Computed values

BaAgGe3 in I4mm was studied in r2SCAN, where its average volume per atom equals 23.0 Å3/atom.
Within HSE06, ScInAl$_2$N$_4$ in C2/m, No. 12 (at 6 GPa) is found to have a theoretical band gap of 3.22 eV.
Within r2SCAN, WAl in P63/mmc (on the lattice of TaAl) is found to have a theoretical band gap of 0.00 eV.
Within PBEsol, Cs$_2$K$_2$CdP$_2$ in R$\bar{3}$m, No. 166 is found to have a C$_{13}$ of 9.51 GPa, a C$_{33}$ of 36.31 GPa, a C$_{44}$ of 4.74 GPa, a Poisson's ratio (Voigt–Reuss–Hill average) of 0.312, a longitudinal sound velocity v$_l$ (polycrystalline) of 2.830 km/s and a v$_t$ (polycrystal) of 1.478 km/s.
Within r2SCAN, Mg2MnHgTe4 in P3m1 (on the lattice of Mg2CdHgTe4) (remark: without LO-TO splitting) is found to have a highest optical phonon frequency at Γ of 262 cm⁻¹.
Within PET-OMat-S (machine-learned potential), HfSi$_4$C$_5$ in Cm, No. 8 is found to have an E$_{form}$ of 0.53 eV per atom.
Hg$_2$Te$_2$Se$_3$S in Cm, No. 8 was studied in LDA, where its theoretical min. direct gap equals 0.538 eV.
Within SevenNet-0 (machine-learned potential), PdNiAuSn in I$\bar{4}$m2, No. 119 is found to have an E$_{form}$ of -0.24 eV per atom.
Cd2MgSeSTe in No. 8 was studied in r2SCAN, where its average volume per atom equals 28.8 Å3/atom.
Within PET-OMat-S (machine-learned potential), CaMn$_2$NAs in Cmcm, No. 63 (remark: not the ground state) is found to have a G$_{Hill}$ of 63.71 GPa, a Hill Young's modulus E$_H$ of 161.9 GPa, a frequency of the highest optical mode at Γ in the computed cell of 723.0 cm⁻¹, a Poisson's ratio (Voigt–Reuss–Hill average) of 0.271, a longitudinal sound velocity v$_l$ (polycrystalline) of 5.987 km/s and a v$_t$ (polycrystal) of 3.358 km/s.
Within HSE06, Hf$_4$PdPt$_3$Ge$_4$ in P$\bar{4}$3m, No. 215 (using the Ti$_4$PdPt$_3$Ge$_4$ cell parameters) is found to have a lowest optical phonon frequency at Γ (imaginary shown as negative) of 109.0 cm⁻¹.
Within PET-OMAD-S (machine-learned potential), TaNi2Si2 in I4/mmm is found to have an average volume per atom of 12.6 Å3/atom.
CuRh2Pt in I-4m2 was studied in r2SCAN, where its electrical resistivity at 300 K equals 8.3 μΩ-cm.
Within HSE06, Mg$_3$ZnO$_4$ in P4/mmm, No. 123 (remark: doubtful: it includes the strain energy of another functional's geometry) is found to have an E$_{form}$ of -2.50 eV per atom.
Within MACE-MPA-0 (machine-learned potential), Ni$_4$InSb in C2/m, No. 12 is found to have a G$_{Hill}$ of 25.31 GPa, a Hill Young's modulus E$_H$ of 71.32 GPa, a Poisson's ratio (Voigt–Reuss–Hill average) of 0.409, a longitudinal sound velocity v$_l$ (polycrystalline) of 4.201 km/s, a v$_t$ (polycrystal) of 1.650 km/s and a Debye temperature Θ$_D$ from the average sound velocity of 230.8 K.
H$_3$S$_2$ in P1, No. 1 (at 1.5 GPa) was studied in r²SCAN+rVV10, where its theoretical min. direct gap equals 3.854 eV.
Ga2AlBi3 in #25 was studied in PBEsol (remark: metallic, and in good metals electrons carry most of the heat; the lattice part leaves out scattering by electrons, so may be too high), where its lowest optical phonon frequency at Γ (imaginary shown as negative) equals 28.14 cm⁻¹, its direction-averaged lattice contribution to the thermal conductivity at room temperature equals 11.41 W m⁻¹ K⁻¹ and its orientation-averaged phonon thermal conductivity at room temperature for isotopically pure material equals 11.45 W m⁻¹ K⁻¹.
Within PBEsol, SrV$_2$PdS$_8$ in P$\bar{3}$, No. 147 is found to have a C$_{33}$ of 65.87 GPa, a C$_{44}$ of 25.33 GPa, a Poisson's ratio (Voigt–Reuss–Hill average) of 0.300, a longitudinal sound velocity v$_l$ (polycrystalline) of 4.311 km/s, a v$_t$ (polycrystal) of 2.303 km/s and a Debye temperature Θ$_D$ from the average sound velocity of 279.4 K.
LiMgPdSn in F$\bar{4}$3m, No. 216 was studied in HSE06, where its electronic DOS in a window of about ±0.2 eV centered on the Fermi energy equals 0.230 states/eV per atom and its ⟨v$_F$⟩ equals 11.43 10⁵ m/s.
Pt$_3$Cd$_2$Cu in P$\bar{3}$m1, No. 164 (using the Pt$_3$Ag$_2$Cu cell parameters) was studied in HSEsol, where its electronic DOS in a window of about ±0.2 eV centered on the Fermi energy equals 0.392 states/eV per atom.
Within HSE06, MgMoSe$_4$ in P2/c, No. 13 is found to have an average volume per atom of 23.4 Å3/atom.
Experiment gives MoSe2 (R3m) an optical gap of 1.54 eV (nanostructure, 1 layer, photoluminescence). 3R-molybdenum(IV) selenide in R3m, No. 160 (-1.6% [0001] uniaxial strain) was studied in HSE06+D3(BJ), where its theoretical band gap equals 1.30 eV.
PdSb$_2$ (palladium diantimonide) in Pnnm, No. 58 (+2.4% strain along the [010] axis, no transverse cell relaxation) was studied in r2SCAN (remark: without LO-TO splitting), where its highest optical phonon frequency at Γ equals 185 cm⁻¹.
In the lab, ScVO4 (I41/amd) shows an optical gap of 3.49 eV (77 K, lowest band of the luminescence excitation spectrum). ScVO$_4$ (scandium orthovanadate) in P2/c, No. 13 was studied in LDA, where its theoretical min. direct gap equals 2.065 eV.
Within HISS, Sc3PdO in I4/mcm is found to have a theoretical band gap of 0.00 eV.
MgZn2SSe2 in P3m1 (on the lattice of MgCd2SSe2) was studied in HSE06, where its theoretical band gap equals 1.53 eV.
Within CHGNet 0.3.0 (machine-learned potential), Nb3CuAu2Zn6 in Cmmm is found to have a lowest optical phonon frequency at Γ (imaginary shown as negative) of 40.72 cm⁻¹.
Within OFR2, WRuAg$_2$ in Cmcm, No. 63 is found to have an electronic DOS in a window of about ±0.2 eV centered on the Fermi energy of 0.561 states/eV per atom.
Within HSE06, Ba$_2$Ag in I4/mcm, No. 140 is found to have an average volume per atom of 46.0 Å3/atom.
Within HSE06, CaAg$_2$SiTe$_4$ in I$\bar{4}$2m, No. 121 is found to have a theoretical min. direct gap of 2.015 eV.
Within PET-OMat-S (machine-learned potential), Mg$_4$Nb$_2$PdAu$_5$ in I4/mmm, No. 139 is found to have a G$_{Hill}$ of 39.97 GPa, a Hill Young's modulus E$_H$ of 106.6 GPa, a frequency of the highest optical mode at Γ in the computed cell of 295.0 cm⁻¹, a formation energy referenced to the P4/mmm phases of Mg$_2$NbPd$_3$ and Mg$_2$NbAu$_3$ of -3.296 meV atom⁻¹, a Poisson's ratio (Voigt–Reuss–Hill average) of 0.334 and a longitudinal sound velocity v$_l$ (polycrystalline) of 3.839 km/s.
Within AM05, Cd$_6$ZnS$_7$ in R3m, No. 160 is found to have a theoretical band gap of 1.18 eV.